Simulation summary

According to PET-OMat-S (machine-learned potential), Li4AgInSi2 (lithium silver indium silicide) (space group No. 166) has a lowest optical phonon at the zone centre (negative if imaginary) of 47.73 cm⁻¹.
According to PBE, Li2ZrTeO6 (space group No. 146) has a mean electron effective mass of 0.78 m_e.
At the PBEsol level, Cd2SeTe (space group R3m) (+1% biaxial strain in the (0001) plane) shows a strain normal to the (0001) plane of -0.875 %.
At the PBE0 level, SiO2 (space group No. 70) shows a calculated smallest direct gap of 8.270 eV. As measured, SiO2 (P42/mnm) has an optical gap of 8.75 eV (single crystal, 290 K, optical absorption threshold).
According to LDA, L12 Pt3Fe (remark: not the ground state) has a density of states within about 0.2 eV of the Fermi level of 1.262 states/eV per atom, a mean Fermi velocity of 2.884 10⁵ m/s, a spin polarisation near the Fermi level of -37.66 % and a largest spin moment on one atom of 3.140 μB. When Pt3Fe (Pm-3m) is measured, the ordered moment is 3.3 μB (Cu3Au type, for Fe, 0 K, saturation moment).
At the SevenNet-0 (machine-learned potential) level, GaSb (gallium antimonide) shows a Vickers hardness (empirical estimate) of 2.439 GPa, a longitudinal speed of sound in a polycrystal of 3.444 km/s, a transverse speed of sound in a polycrystal of 1.747 km/s and an elastic Debye temperature of 187.5 K. Experiment gives GaSb (F-43m) a Knoop hardness of 450 kgf/mm², or 4.41 GPa (25 g load, orientation-dependent), a longitudinal speed of sound of 4.26 km/s (298 K), a transverse speed of sound of 2.52 km/s and a Debye temperature of 266.1 K (zincblende, from elastic constants, referred to 0 K).
According to PBE, Pt3IrSi4 (platinum iridium silicide) (space group No. 6) has a density of states within about 0.2 eV of the Fermi level of 0.246 states/eV per atom.
According to r2SCAN, Pd has a transverse speed of sound in a polycrystal of 1.902 km/s and an elastic Debye temperature of 260.0 K. Measurements on it find a transverse speed of sound of 1900 m/s (fcc) and a Debye temperature of 275 K (fcc, 298 K, calorimetric).
According to LAK, Ta2O5 (space group C2/m) (remark: doubtful: it includes the strain energy of another functional's geometry) has a formation energy of -3.07 eV/atom. Experimentally, Ta2O5 (β) has a formation enthalpy of -489 kcal/mol, or -3.029 eV/atom (powder, 298.15 K, combustion bomb calorimetry).
At the MACE-MPA-0 (machine-learned potential) level, tetragonal rutile SnO2 shows an energy relative to the P6222 structure of -388.3 meV/atom.
At the PBEsol level, Sc2InN3 (scandium indium nitride) (space group No. 139) shows an elastic constant C33 of 337.0 GPa, an elastic constant C44 of 137.3 GPa, a Poisson's ratio (Hill average) of 0.229, a longitudinal speed of sound in a polycrystal of 8.015 km/s, a transverse speed of sound in a polycrystal of 4.751 km/s and an elastic Debye temperature of 690.3 K.
According to MACE-MPA-0 (machine-learned potential), Ti3TaO8 (titanium tantalum oxide) (space group No. 10) (remark: without LO-TO splitting) has a highest zone-center phonon frequency of 683 cm-1.
According to revPBE, ordered HgS0.125Te0.875 (space group No. 47) has a density of states within about 0.4 eV of the Fermi level of 0.466 states/eV per atom.
At the PBEsol level, NaLiNb2O6 (sodium lithium niobium oxide) (space group No. 146) shows a hole mass (harmonic mean over directions) of 2.544 m_e.
According to PBEsol, Ga4Al3PAs6 (space group No. 160) (at 6 GPa) has a lattice constant a of 3.895 Å, a lattice constant c of 66.76 Å, a density of 4.773 g/cm³, a mean distance to the nearest neighbour of 2.377 Å, a shortest distance from P to its first shell of neighbours of 2.319 Å and a longest distance from P to its first shell of neighbours of 2.356 Å.
At the PBEsol level, In4P2AsSb (space group Cm) shows a volume of 28.3 Å³/atom.
At the PBEsol level, ordered Hg0.5Zn0.5S (space group No. 3) (+2.4% uniaxial strain along [001], other dimensions held) shows an energy relative to the unstrained cell of 3.735 meV/atom and a uniaxial stress, positive in tension of 2.639 GPa.
According to LDA, olivine-type LiFeAsO4 (remark: not the ground state) has a net magnetic moment of 0.57 μB/atom.
At the r2SCAN level, BeCd4Se2Te3 (space group No. 8) (+2% uniaxial strain along [001]) shows a lattice constant a of 22.61 Å, a lattice constant b of 4.335 Å, a lattice constant c of 6.357 Å, a density of 5.545 g/cm³, a mean distance to the nearest neighbour of 2.577 Å and a shortest distance from Cd to its first shell of neighbours of 2.666 Å.
According to PBE, Ti3VO8 (titanium vanadium oxide) (space group No. 71) (+0.5% uniaxial strain along [010]) has a calculated band gap of 0.00 eV.
At the rev-vdW-DF2 level, WNbP2Br2 (space group No. 187) (+1.6% biaxial strain in the (0001) plane) shows a density of states within about 0.2 eV of the Fermi level of 0.731 states/eV per atom, an energy relative to the unstrained cell of 3.827 meV/atom and a mean in-plane stress, positive in tension of 1.969 GPa.
At the LDA level, SbVS4 (space group No. 194) (spins alternating (0001) planes) shows a density of states within about 0.4 eV of the Fermi level of 0.626 states/eV per atom and a largest spin moment on one atom of 0.949 μB.
At the PBEsol level, HgMg2SeTe2 (space group No. 156) (+2.4% biaxial strain in the (0001) plane, other dimensions held) shows a mean distance to the nearest neighbour of 2.729 Å, a shortest distance from Hg to its first shell of neighbours of 2.824 Å and a longest distance from Hg to its first shell of neighbours of 2.844 Å.
At the PBE level, ordered Al0.5Ga0.5 (space group No. 123) (at 2 GPa) shows a lattice constant a of 2.948 Å, a lattice constant c of 3.923 Å, a density of 4.709 g/cm³, a mean distance to the nearest neighbour of 2.863 Å, a shortest distance from Ga to its first shell of neighbours of 2.863 Å and a longest distance from Ga to its first shell of neighbours of 2.948 Å.